Computed values

According to r²SCAN, monoclinic barium orthotellurate in No. 14 has an elastic constant C11 of 147 GPa, an elastic constant C12 of 104 GPa, an elastic constant C13 of 67.2 GPa, an elastic constant C22 of 134 GPa, an elastic constant C23 of 53.7 GPa and an elastic constant C33 of 173 GPa.
At the r²SCAN level, Mn6Ga5 in P63/mmc shows an elastic constant C11 of 172 GPa, an elastic constant C12 of 48.7 GPa, an elastic constant C13 of 33.8 GPa, an elastic constant C33 of 173 GPa and an elastic constant C44 of 60.1 GPa.
At the r²SCAN+rVV10 level, triclinic C10H7NS in No. 2 shows an elastic constant C11 of 16.3 GPa, an elastic constant C12 of 8.6 GPa, an elastic constant C13 of 6.7 GPa, an elastic constant C22 of 15.6 GPa, an elastic constant C23 of 6.0 GPa and an elastic constant C33 of 31.2 GPa.
According to r²SCAN+rVV10, triclinic C9H4OF4 in No. 1 has an elastic constant C11 of 14.1 GPa, an elastic constant C12 of 11.1 GPa, an elastic constant C13 of 9.1 GPa, an elastic constant C22 of 26.5 GPa, an elastic constant C23 of 12.5 GPa and an elastic constant C33 of 40.9 GPa.
According to r²SCAN, monoclinic Zn2Sr3Ge4 in No. 12 has an elastic constant C46 of -8.6 GPa.
At the r²SCAN+rVV10 level, monoclinic SnGaBa2As in No. 11 shows an elastic constant C11 of 45.4 GPa, an elastic constant C12 of 15.2 GPa, an elastic constant C13 of 21.3 GPa, an elastic constant C22 of 76.8 GPa, an elastic constant C23 of 19.3 GPa and an elastic constant C33 of 50.3 GPa.
At the r²SCAN level, CaWO4 in I41/a shows an elastic constant C11 of 152 GPa, an elastic constant C12 of 66.2 GPa, an elastic constant C13 of 48.3 GPa, an elastic constant C33 of 135 GPa, an elastic constant C44 of 33.9 GPa and an elastic constant C66 of 42.0 GPa. Experiment gives CaWO4 (I41/a) a C11 of 143 GPa (single crystal, 293 K), a C12 of 55.4 GPa (single crystal, 293 K), a C13 of 56.17 GPa (300 K, ultrasound velocities), a C33 of 128 GPa (single crystal, 293 K), a C44 of 34 GPa (single crystal, 293 K) and a C66 of 38.7 GPa (tetragonal, single crystal, 298 K).
According to r²SCAN, tetragonal In5Y4Sr in No. 123 has an elastic constant C11 of 59.9 GPa, an elastic constant C12 of 50.3 GPa, an elastic constant C13 of 45.7 GPa, an elastic constant C33 of 67.5 GPa, an elastic constant C44 of 42.4 GPa and an elastic constant C66 of 44.4 GPa.
At the r²SCAN level, tetragonal Sn4PdIr3Sr2 in No. 115 shows an elastic constant C11 of 138 GPa, an elastic constant C12 of 76.0 GPa, an elastic constant C13 of 99.8 GPa, an elastic constant C33 of 141 GPa and an elastic constant C66 of 7.1 GPa.
According to r²SCAN, tetragonal BeMgS2 in No. 122 has an elastic constant C11 of 118 GPa, an elastic constant C12 of 57.7 GPa, an elastic constant C13 of 61.8 GPa, an elastic constant C33 of 89.7 GPa, an elastic constant C44 of 52.1 GPa and an elastic constant C66 of 42.5 GPa.
According to r²SCAN, orthorhombic AgSCN in Pnnm has an elastic constant C44 of 3.1 GPa, an elastic constant C55 of 4.9 GPa and an elastic constant C66 of 10.2 GPa.
At the r²SCAN level, monoclinic rubidium carbonate in No. 14 shows an elastic constant C46 of -5.1 GPa.
At the r²SCAN level, orthorhombic AlPtSc in No. 62 shows an elastic constant C44 of 71.5 GPa, an elastic constant C55 of 11.2 GPa and an elastic constant C66 of 43.6 GPa.
At the r²SCAN level, orthorhombic OsTmB4 in No. 55 shows an elastic constant C11 of 528 GPa, an elastic constant C12 of 122 GPa, an elastic constant C13 of 121 GPa, an elastic constant C22 of 527 GPa, an elastic constant C23 of 122 GPa and an elastic constant C33 of 484 GPa.
According to r²SCAN+rVV10, monoclinic U(C2O4)2·2H2O in No. 15 has an elastic constant C46 of 4.0 GPa.
According to r²SCAN, BaPdZn2 in Cmcm has an elastic constant C11 of 88.5 GPa, an elastic constant C12 of 25.2 GPa, an elastic constant C13 of 54.8 GPa, an elastic constant C22 of 69.1 GPa, an elastic constant C23 of 27.1 GPa and an elastic constant C33 of 72.2 GPa.
At the r²SCAN level, NiPt in Cm shows an elastic constant C44 of 108 GPa, an elastic constant C55 of 73.6 GPa, an elastic constant C66 of 78.6 GPa, an elastic constant C15 of -15.0 GPa, an elastic constant C25 of -7.4 GPa and an elastic constant C35 of 46.8 GPa.
At the r²SCAN+rVV10 level, orthorhombic CrK3S4 in No. 42 (remark: elastically unstable) shows an elastic constant C11 of 38.5 GPa, an elastic constant C12 of 21.7 GPa, an elastic constant C13 of 15.9 GPa, an elastic constant C22 of 40.3 GPa, an elastic constant C23 of 4.2 GPa and an elastic constant C33 of 45.1 GPa.
At the r²SCAN+U level, triclinic Ti2Cr2LaCa3O12 in No. 1 shows an elastic constant C44 of 116 GPa, an elastic constant C55 of 108 GPa, an elastic constant C66 of 106 GPa, an elastic constant C14 of 2.9 GPa, an elastic constant C15 of 0.2 GPa and an elastic constant C16 of -3.0 GPa.
According to r²SCAN, monoclinic Al11FeLa in No. 12 has an elastic constant C44 of 54.1 GPa, an elastic constant C55 of 50.9 GPa, an elastic constant C66 of 57.6 GPa, an elastic constant C15 of 0.4 GPa, an elastic constant C25 of -10.9 GPa and an elastic constant C35 of 5.3 GPa.
According to r²SCAN, orthorhombic Ir2Co3Ca2B4 in No. 69 has an elastic constant C11 of 365 GPa, an elastic constant C12 of 70.6 GPa, an elastic constant C13 of 94.1 GPa, an elastic constant C22 of 262 GPa, an elastic constant C23 of 116 GPa and an elastic constant C33 of 385 GPa.
At the r²SCAN level, orthorhombic AlLiK2P2 in No. 72 shows an elastic constant C11 of 70.7 GPa, an elastic constant C12 of 18.9 GPa, an elastic constant C13 of 7.8 GPa, an elastic constant C22 of 45.3 GPa, an elastic constant C23 of 17.3 GPa and an elastic constant C33 of 82.6 GPa.
At the r²SCAN level, LiCdBO3 in P-1 shows an elastic constant C44 of 24.7 GPa, an elastic constant C55 of 28.7 GPa, an elastic constant C66 of 51.6 GPa, an elastic constant C14 of -3.3 GPa, an elastic constant C15 of 13.3 GPa and an elastic constant C16 of -9.2 GPa.
At the r²SCAN level, monoclinic PtCuTeO6 in No. 15 shows an elastic constant C11 of 290 GPa, an elastic constant C12 of 124 GPa, an elastic constant C13 of 82.8 GPa, an elastic constant C22 of 328 GPa, an elastic constant C23 of 75.9 GPa and an elastic constant C33 of 162 GPa.